crystal & space group & case & observed & functional & remark & result \\
\hline
Ga2TaSbO8 & Cmmm & - & - & HSE06 & - & longest Ga–X distance (X = first-shell neighbor) 2.031 Å \\
ordered Hf0.5Ti0.5Sn2Al3 & I-42m & - & - & PBEsol & - & electronic DOS in a window of about ±0.4 eV centered on the Fermi energy 0.380 states/eV per atom \\
Ta8W & I4/mmm & +1.8% shear strain between [100] and [001] & - & PET-MAD-S 1.6 (machine-learned potential) & - & energy relative to the unstrained structure 0.958 meV atom⁻¹; τ 0.950 GPa \\
BaAgTeF & P4/nmm & - & - & SOGGA & - & volume 23.4 Å3/atom \\
ordered In0.2Ga0.8P0.4Sb0.6 & Imm2 & - & - & r2SCAN & - & electronic DOS in a window of about ±0.2 eV centered on the Fermi energy 0.009 states/eV per atom \\
Zr2Si & I4/mcm & +2.4% uniaxial strain along [110] & unstrained Zr2Si (I4/mcm): volume 19.39 Å³/atom (diffraction) & CHGNet 0.3.0 (machine-learned potential) & - & volume 19.7 Å3/atom \\
Cr7Ge & Pm-3 & +1% biaxial strain in the (111) plane & - & PBEsol & - & electronic DOS in a window of about ±0.2 eV centered on the Fermi energy 0.941 states/eV per atom; energy relative to the unstrained structure 2.583 meV atom⁻¹; mean biaxial stress (tension positive) 3.592 GPa \\
AgNiCuAl & Pmmm & - & - & r2SCAN & - & volume 13.1 Å3/atom \\
Hf2FePtSb2 & I-42d & +2.4% biaxial strain in the (001) plane & - & HSE06 & - & volume 20.3 Å3/atom \\
AuCu8 & I4/mmm & - & - & PBEsol & - & electronic DOS in a window of about ±0.2 eV centered on the Fermi energy 0.296 states/eV per atom; shear modulus (VRH average) 55.47 GPa; Hill-averaged Young's modulus 150.0 GPa; elastic stiffness c11 266.3 GPa; elastic stiffness c12 95.96 GPa; elastic stiffness c13 148.0 GPa \\
TiNbCo4 & R3m & - & - & PET-OMat-S (machine-learned potential) & - & shear modulus (VRH average) 104.9 GPa; Hill-averaged Young's modulus 266.7 GPa; frequency of the highest optical mode at Γ in the computed cell 358.6 cm-1; relative energy E_rel (reference: F-43m ordering) 2.954 meV atom⁻¹; Poisson's ratio (Hill) 0.272; polycrystalline longitudinal elastic wave velocity v_l 6.319 km s⁻¹ \\
ZrV3S5Te3 & P3m1 & - & - & HSE06+D3(BJ) & - & largest single-site spin moment (m_max) 1.403 μB \\
PtNiAl2 & Fm-3m & - & - & PBEsol & - & elastic stiffness c44 102.9 GPa; Poisson's ratio (Hill) 0.380 \\
MgScHf & I4mm & - & - & HSEsol & - & theoretical band gap E_g 0.00 eV \\
NpAu2Ge2 & I4/mmm & - & - & PBEsol+SOC & not the ground state & net magnetic moment μ 0.73 μ_B/atom \\
Nb3W3Mo2 & Cmm2 & +2% uniaxial strain along [100] & - & SevenNet-l3i5 (machine-learned potential) & - & energy relative to the unstrained structure 3.507 meV atom⁻¹; tension-positive uniaxial stress 3.321 GPa \\
LaTaN2O & Fmmm & -1.5% uniaxial strain along [100] & unstrained LaTaN2O (alloy, Imma): band gap 2.0 eV (optical measurement) & HSE03 & - & theoretical minimum vertical band gap 1.466 eV \\
Y3Ir2AgIn3 & P-62m & at 2 GPa & - & HSE06 & - & electronic DOS in a window of about ±0.2 eV centered on the Fermi energy 0.473 states/eV per atom \\
Co2PdCu2 & C2/m & spins up-up-down & - & PBEsol & - & mean distance to the closest neighbouring atom 2.467 Å \\
SrZrO3 & Cmcm & +5.4% shear strain between [100] and [001] & - & PBEsol & - & energy relative to the unstrained structure 10.41 meV atom⁻¹; τ 4.481 GPa \\
CaPd2SiP & I4mm & -0.5% uniaxial strain along [100] & - & r2SCAN & - & theoretical band gap E_g 0.00 eV \\
Bi2O2Te & I4/mmm & +1% uniaxial strain along [110] & - & r2SCAN & - & energy relative to the unstrained structure 0.790 meV atom⁻¹; tension-positive uniaxial stress 1.353 GPa \\
V2PtPdGa2 & P-6m2 & - & - & PBEsol & not the ground state; doubtful; without LO-TO splitting & highest Γ-point phonon frequency 242 cm-1 \\
Sc4P2SbAsO16 & Immm & -2.4% uniaxial strain along [010] & - & r2SCAN & - & median energy of optical transitions 9.402 eV; energy relative to the unstrained structure 7.672 meV atom⁻¹; tension-positive uniaxial stress -9.784 GPa \\